Computed values

KCN (space group Pmmn) by r2SCAN+D4 -> volume 22 Å³ per atom
cubic Hf3N4 by OFR2 -> volume 11 Å³ per atom [experimental value: volume 10.75 Å³/atom (diffraction)]
CrBr3 (space group R-3) by r2SCAN-L -> volume 29 Å³ per atom [experimental value: volume 25.74 Å³/atom (diffraction)]
α-NaFeO2-type KBiSe2 by PBEsol -> volume 30 Å³ per atom [experimental value: volume 30.22 Å³/atom (298 K, diffraction)]